optB88-vdW predicts that the (11-20) surface plane of SrGeF6 (strontium hexafluorogermanate) [#166] (d_slab = 7.1 Å) has a calculated Eg^dir of 5.309 eV.
LDA predicts that a sheet of ScTeI [P3m1] (4 layers) (remark: doubtful: the gap is so narrow that the bands may be crossed or inverted) has a calculated Eg^dir of 0.472 eV.
PBEsol gives the (010) surface plane of GaAlTe3 [#9] (d_slab = 6.3 Å) a calculated Eg^dir of 1.106 eV.
PBEsol predicts that the (11-20) surface plane of CaHgBr2 [#166] (d_slab = 10.4 Å) has a calculated Eg^dir of 2.585 eV.
HISS+SOC gives the (001) surface plane of Lu2Te3 (lutetium sesquitelluride) [#70] (d_slab = 18.9 Å) a calculated Eg^dir of 1.496 eV.
r2SCAN+D3(BJ) gives RhBr3 (rhodium bromide) [#12] a calculated Eg^dir of 1.585 eV.
HSE06 predicts that the (110) surface plane of ordered PbSe0.5Te0.5 [#10] (d_slab = 7.7 Å) has a calculated Eg^dir of 1.427 eV. In the lab, bulk PbSe0.5Te0.5 (alloy, Fm-3m) shows a band gap of 0.3 eV (300 K, optical gap).
MGGAC predicts that Ga2Se5 [#12] has a calculated Eg^dir of 2.342 eV.
HSE06 gives the (100) surface plane of ordered Hg0.2Zn0.8S0.6Se0.4 [#44] (d_slab = 3.9 Å) a calculated Eg^dir of 2.945 eV.
PBEsol gives the (001) surface of MgCuP [P4/nmm] (12.2 Å film) a calculated Eg^dir of 0.178 eV.
HISS gives AuGaS2 [#9] a calculated Eg^dir of 3.187 eV and a harmonic average of the effective mass of holes over crystal directions of 0.433 m0.
optPBE-vdW gives the (11-20) surface of InGa2B2Sb5 [R3m] (8.2 Å film) a calculated Eg^dir of 0.444 eV.
PBEsol predicts that the (010) surface of ZnTiO3 [Cmc21] (20.5 Å film) has a calculated Eg^dir of 2.442 eV. When bulk ZnTiO3 (R-3) is measured, the band gap is 3.1 eV.
HSE06+D3 gives Sc2CF2 [#166] a calculated Eg^dir of 2.397 eV.
HISS+SOC predicts that the (110) surface of Cs2Al2P2S [C2/m] (11.2 Å film) has a calculated Eg^dir of 3.037 eV.
HSE06@PBE gives a two-dimensional (2D) nanosheet of Sn3S4Se2 [#12] (2 ML) a calculated Eg^dir of 1.641 eV.
HISS gives the (100) surface of RbAgO2 [C2/c] (13.1 Å film) a calculated Eg^dir of 3.462 eV.
r2SCAN+D4 gives GaAlSe3 [#12] a calculated Eg^dir of 1.914 eV.
HISS gives PdF4 (palladium(IV) fluoride) [#64] (remark: doubtful) a calculated Eg^dir of 1.850 eV.
HSE06 predicts that the (101) surface plane of LaTaO4 (lanthanum orthotantalate) [#88] (d_slab = 4.9 Å) has a calculated Eg^dir of 5.713 eV.
PBEsol predicts that K2HfH6 [#189] has a calculated Eg^dir of 3.991 eV.
optB88-vdW predicts that the (100) surface plane of ordered Hg0.6Zn0.4Te [#5] (d_slab = 5.0 Å) has a calculated Eg^dir of 1.756 eV.
HSEsol gives the (100) surface of RhAsTe [Pca21] (9.2 Å film) a calculated Eg^dir of 0.629 eV.
HSE06 predicts that AlBiO4 [#65] has a calculated Eg^dir of 1.465 eV.
TASK gives a (111)-oriented film of Cs2ThI6 (~14 Å thick, indexed on the ordered crystal's axes, outermost I replaced by Br) a calculated Eg^dir of 4.173 eV.
evGW0@PBEsol gives the (100) surface plane of NaAlSe2 [#140] (d_slab = 7.5 Å) a calculated Eg^dir of 4.844 eV.
HISS gives a sheet of BiInTe3 [P21/m] (2 layers) a calculated Eg^dir of 1.274 eV.
r2SCAN gives the (010) surface plane of KHO [#14] (d_slab = 9.8 Å) a calculated Eg^dir of 3.625 eV.
HISS gives the (001) surface plane of GaVO4 (gallium orthovanadate) [#12] (d_slab = 18.6 Å) a calculated Eg^dir of 4.378 eV.
rVV10 gives a two-dimensional (2D) nanosheet of BiAsSe3 [#160] (1-layer-thick film) a calculated Eg^dir of 1.150 eV.
N12 predicts that the (001) surface plane of GeSi2 [#53] (H-terminated 11.0 Å slab) has a calculated Eg^dir of 1.044 eV.
HSE03 predicts that the (11-20) surface plane of ordered Cd0.5Hg0.5Te [#156] (d_slab = 9.2 Å) has a calculated Eg^dir of 1.681 eV.